Calculated properties

[PBE0@PBE] BCsNa2O3, (100) slab, approximately 9 Å thick: computed electronic band gap = 4.07 eV
[PBEsol] alpha-quartz silicon(IV) oxide: computed electronic band gap = 5.70 eV; vs measured: band gap = 9.0 eV (quartz, approximate)
[PBE0@PBE] SSeSn in P3m1, isolated sheet, 1 monolayer: computed electronic band gap = 2.31 eV; vs measured: SSeSn (alloy, P-3m1): band gap = 1.59 eV (nanostructure, diffuse reflectance)
[r²SCAN] LaIr2Si2 in I4/mmm, (100) surface, 8.3 Å film: computed electronic band gap = 0.00 eV; vs measured: bulk LaIr2Si2 (P4/nmm): band gap = 0 eV (a metal, no gap)
[MS2] zinc-blende AlAs in F-43m: computed electronic band gap = 1.80 eV; vs measured: band gap = 2.15 eV (zincblende, 298 K)
[vdW-DF-cx] nickel indium antimonide (Ni4InSb) in P-6m2: computed electronic band gap = 0.00 eV
[PBE] magnesium zinc oxide (Mg3ZnO4) in C2/m, (0 1 0) face, thickness t = 6.0 Å: computed electronic band gap = 1.47 eV
[HSE06@PBE] beryllium zinc sulfide (BeZn2S3) in P3m1, (11-20) face, thickness t = 3.7 Å: computed electronic band gap = 4.57 eV
[HSE06] In2SeTe in P63mc: computed electronic band gap = 0.87 eV
[PBE] Al2NP(11-20) surface in P3m1, thickness t = 5.2 Å: computed electronic band gap = 1.42 eV
[LDA (VWN)] magnesium zinc chloride (MgZnCl4) in C2/m: computed electronic band gap = 4.10 eV
[PBE] GaAlAs2 in Pmc21: computed electronic band gap = 1.15 eV
[PBE] hafnium titanium nitride (Hf3Ti2N5) in C2/m, (1 0 0) face, thickness t = 4.5 Å: computed electronic band gap = 0.00 eV
[HSE06] brucite H2MgO2 in P-3m1: computed electronic band gap = 6.39 eV
[HSE06@PBE] indium gallium nitride (InGaN2) in Cm, (0 1 0) face, thickness t = 6.7 Å: computed electronic band gap = 1.81 eV; vs measured: In0.5Ga0.5N (alloy, wurtzite, P63mc): band gap = 1.75 eV (film, 295 K, optical absorption)
[PBEsol] CsCl-type cobalt monosilicide(1 1 0) surface in Pm-3m, thickness t = 7.8 Å: computed electronic band gap = 0.00 eV